DFT results

Q: What does r2SCAN meta-GGA give for CuZn2AlSe4 (space group I-42m)?
A: The average volume per atom is 22.1 Å³/atom.

Experiment gives ZrZn2 (Fd-3m) a volume of 16.86 Å³/atom (diffraction).
Q: What does r2SCAN meta-GGA give for ZrZn2 (space group P63/mmc)?
A: The average volume per atom is 16.6 Å³/atom.

Q: What does r2SCAN+rVV10 give for Ca3 Sn1 Te4 (space group P4/mmm, no. 123)?
A: The average volume per atom is 32.0 Å³/atom.

Q: What does HSE06 hybrid DFT give for Bi4 La2 O9 (space group C2, no. 5)?
A: The average volume per atom is 16.9 Å³/atom.

Task: estimate the r2SCAN+rVV10 result for Al1 Ga1 O3 (space group Pna2₁, no. 33).
Answer: average volume per atom 9.6 Å³/atom

Task: estimate the r2SCAN meta-GGA result for Pd5 Te6 (space group C2/m, no. 12).
Answer: average volume per atom 23.8 Å³/atom

Q: What does HSE06 hybrid DFT give for K2 O4 Ti1 Zn1 (space group Pca2₁, no. 29)?
A: The average volume per atom is 16.1 Å³/atom.

Task: estimate the r2SCAN meta-GGA result for Cu3 Sb4 Y3 (space group I4̄3d, no. 220).
Answer: average volume per atom 21.9 Å³/atom

Q: What does optB86b-vdW give for Sr4 Te3 (space group R3̄m, no. 166)?
A: The average volume per atom is 40.2 Å³/atom.

Task: estimate the DFT (PBEsol) result for Ga2 Sc7 Te2 (space group Imm2, no. 44).
Answer: average volume per atom 22.0 Å³/atom

Experimentally, CsNdZnTe3 (Cmcm) has a volume of 36.83 Å³/atom (153 K, diffraction).
Task: estimate the r2SCAN+rVV10 result for CsNdZnTe3 (space group Cmcm).
Answer: average volume per atom 37.1 Å³/atom

Q: What does r2SCAN meta-GGA give for Os1 Sb1 Se1 (space group P2₁/c, no. 14)?
A: The average volume per atom is 20.2 Å³/atom.

Q: What does r2SCAN+rVV10 give for TlSnSe3 (space group P-1)?
A: The average volume per atom is 29.2 Å³/atom.

Q: What does r2SCAN meta-GGA give for Ba2UN3 (space group Cmme)?
A: The average volume per atom is 21.3 Å³/atom.

Task: estimate the r2SCAN meta-GGA result for HgZn3Te4 (space group Pmn21).
Answer: average volume per atom 30.1 Å³/atom

Q: What does r2SCAN meta-GGA give for ordered PdSe₀.₅S₀.₅ (space group P4₂, no. 77)?
A: The average volume per atom is 18.8 Å³/atom.